First-principles data

orthorhombic CaZr2TeO8 in Cmmm, Cl_O (next to 1 Ca, 1 Te and 1 Zr), 1 out of 16; LDA; calculated widest gap near the Fermi level: 1.038 eV; calculated gap between filled and empty levels: 0.000 eV
chalcopyrite silver aluminum sulfide; HLE16; calculated widest gap near the Fermi level: 3.515 eV; calculated gap between filled and empty levels: 3.515 eV [measured: band gap 3.13 eV (chalcopyrite)]
Cd5STe4 in Cm; GW (G₀W₀@r2SCAN); calculated widest gap near the Fermi level: 1.288 eV; calculated gap between filled and empty levels: 1.288 eV
wurtzite magnesium selenide, Pt_Mg, 1 out of 24; TASK (remark: doubtful); calculated widest gap near the Fermi level: 2.560 eV [measured: undoped MgSe (zinc blende, F-43m): band gap 4.05 eV (300 K)]
tetragonal CsMnF4 in P4/n; HISS; calculated widest gap near the Fermi level: 5.106 eV; calculated gap between filled and empty levels: 5.106 eV; largest spin moment on one atom: 3.462 μB [measured: ordered moment 4 μB (for Mn, 2.2 K, neutron powder diffraction)]
orthorhombic iron disilicide (FeSi2) in Cmce, W_Fe (site 2 of 2), 1 out of 8; HISS+SOC; calculated widest gap near the Fermi level: 1.211 eV; calculated gap between filled and empty levels: 1.211 eV [measured: undoped FeSi2 (β, Cmce): band gap 0.85 eV (direct)]
zinc-blende boron nitride; DD-PBE0; calculated widest gap near the Fermi level: 6.260 eV; calculated gap between filled and empty levels: 6.260 eV [measured: band gap 6.0 eV (cubic, uncertainty 0.5 eV, X-ray emission spectra)]
monoclinic Y2C3N6 in C2/m, Se_N (site 3 of 3), 1 out of 18; r2SCAN+rVV10; calculated widest gap near the Fermi level: 1.060 eV; calculated gap between filled and empty levels: 1.060 eV
orthorhombic MgSiPAs in I2_12_12_1, Sb_As, 1 out of 10; HSE06; calculated widest gap near the Fermi level: 1.837 eV; calculated gap between filled and empty levels: 1.837 eV
monoclinic MgZrSi2O7 in C2, neutral v_Si, 33-atom host supercell; MS1; calculated widest gap near the Fermi level: 3.010 eV; calculated gap between filled and empty levels: 1.215 eV
HfS3 in P21/m; LDA; calculated widest gap near the Fermi level: 0.954 eV; calculated gap between filled and empty levels: 0.954 eV [measured: band gap 2.45 eV (monoclinic P2_1/m, single crystal, UV-VIS absorption)]
CsK4CuO2Se in P4/mmm, F substituting for O, 1 in 8; LDA; calculated widest gap near the Fermi level: 0.842 eV; calculated gap between filled and empty levels: 0.000 eV
Al6Ge5 in R-3c, Ga substituting for Ge (6-fold site), 1 in 30; HSE06; calculated widest gap near the Fermi level: 0.710 eV; calculated gap between filled and empty levels: 0.000 eV
orthorhombic Rb2As3 in Fmmm; TM; calculated widest gap near the Fermi level: 0.475 eV; calculated gap between filled and empty levels: 0.475 eV
triclinic Fe3Al2Si3 in P-1; PBE0-1/3+SOC; calculated widest gap near the Fermi level: 2.166 eV; calculated gap between filled and empty levels: 2.166 eV [measured: band gap 0.18 eV (polycrystal, Arrhenius plot of resistivity)]
β-cristobalite silica in I-42d; HLE16; calculated widest gap near the Fermi level: 7.472 eV; calculated gap between filled and empty levels: 7.472 eV [measured: SiO2 (phase not stated): band gap 9.0 eV (indirect)]
MnC6N6H8O2 in C2/m, neutral H vacancy (site 2 of 3), 46-atom cell; GAM (remark: doubtful); calculated widest gap near the Fermi level: 1.304 eV
monoclinic Cd3O2S in Cc, Zn_Cd (next to 3 O), 1 out of 18; evGW0@r2SCAN (remark: doubtful: the k-mesh, or the interpolation on it, may be too coarse); calculated widest gap near the Fermi level: 0.391 eV; calculated gap between filled and empty levels: 0.391 eV
hexagonal CsScS2 in P6_3/mmc, Lu_Sc, 1 out of 8; DD-RSH-CAM; calculated widest gap near the Fermi level: 3.352 eV; calculated gap between filled and empty levels: 3.352 eV
monoclinic Ga3Al2P2Sb3 in Cm, neutral Ga_Al (next to 3 P and 1 Sb), 30-atom host supercell; HSE06; calculated widest gap near the Fermi level: 1.129 eV; calculated gap between filled and empty levels: 1.129 eV
cristobalite-type germanium dioxide in P4_12_12; HSE06; calculated widest gap near the Fermi level: 5.404 eV; calculated gap between filled and empty levels: 5.404 eV [measured: GeO2 (rutile, P42/mnm): band gap 4.68 eV (10 K, optical absorption)]
orthorhombic CaLaCuTe3 in Cmcm; r2SCAN+D4; calculated widest gap near the Fermi level: 1.003 eV; calculated gap between filled and empty levels: 1.003 eV
orthorhombic Pb6Se5Te in Pmmm, S_Se (site 2 of 3), 1 out of 20; r2SCAN; calculated widest gap near the Fermi level: 0.517 eV; calculated gap between filled and empty levels: 0.517 eV
tetragonal Si5CGe4 in I-4, B_Si (next to 1 C), 1 out of 15; LDA; calculated widest gap near the Fermi level: 0.393 eV; calculated gap between filled and empty levels: 0.000 eV